Computed values

| crystal | symmetry | system | theory | remark | result | observed |
|---|---|---|---|---|---|---|
| Zr2MoSi2 | P4/mbm | - | vdW-DF-cx | - | DOS near EF (about ±0.2 eV) 0.373 states/eV per atom | - |
| SnSi2O6 | C222 | P2 order with 33% unlike pairs | SCAN | doubtful: it includes the strain energy of another functional's geometry | formation energy from the elements -2.49 eV per atom | - |
| YbPt5 | Cm | -1% biaxial strain in the (001) plane | DFT (r2SCAN) | - | DOS near EF (about ±0.2 eV) 0.768 states/eV per atom | - |
| FeCo3Pt | P21/m | at 8 GPa | DFT (r2SCAN) | - | largest Co–ligand distance in the first coordination shell 2.806 angstrom; ΔV/V0 -3.491 % | - |
| GeSi5 | P-3m1 | +1% uniaxial strain along [0001] | GFN1-xTB (tight binding) | - | lowest optical-branch frequency at the BZ center (negative for an imaginary mode) 49.10 cm^-1 | - |
| PdTl2F6 | P-3m1 | - | DFT (r2SCAN) | - | elastic Debye temperature θD 174.8 K | - |
| NbHfPt2S8 | C2/m | - | rVV10 | - | DOS near EF (about ±0.4 eV) 0.269 states/eV per atom | - |
| Hf5In11 | P4mm | - | MACE-MPA-0 (machine-learned potential) | - | incompressibility 84 GPa | - |
| stannite Cu2ZnGeSe4 | I-42m | +2% uniaxial strain along [110] | HISS+SOC | - | computed minimum direct band gap 1.255 eV; energy relative to the unstrained structure 2.358 meV per atom; tension-positive uniaxial stress 1.735 GPa | unstrained Cu2ZnGeSe4 (I-4): band gap 1.38 eV (powder, diffuse reflectance) |
| CaPb3 | Pm-3m | -3% biaxial strain in the (001) plane, other dimensions held | DFT-PBEsol | - | lowest optical-branch frequency at the BZ center (negative for an imaginary mode) 52.65 cm^-1 | - |
| LaZnGa | Imm2 | - | hybrid DFT (HSE06) | - | DOS near EF (about ±0.2 eV) 0.380 states/eV per atom | - |
| Nb3Cu5 | P4/mmm | - | DFT (r2SCAN) | - | average volume per atom 14.0 Å³ per atom | - |
| ZrTiVN3 | P3m1 | +0.8% biaxial strain in the (0001) plane | DFT (LDA) | - | DOS near EF (about ±0.2 eV) 0.537 states/eV per atom | - |
| ReSnTeS2Se | Cm | - | r2SCAN+D3(BJ)+SOC | - | DOS near EF (about ±0.4 eV) 0.382 states/eV per atom | - |
| K5CuAs2 | R-3m | - | hybrid DFT (HSE06) | - | average volume per atom 31.4 Å³ per atom | K5CuAs2 (P63/mmc): volume 29.38 Å³/atom (diffraction) |
| PbLaBiZrO6 | R3 | - | DFT-PBEsol | - | E_onset (α = 10 μm⁻¹) 3.308 eV; power reflection coefficient at 589 nm 20.55 %; n at 589 nm 2.658; absorption index k at 589 nm 0.000; n at 193 nm 2.019; absorption index k at 193 nm 1.863 | - |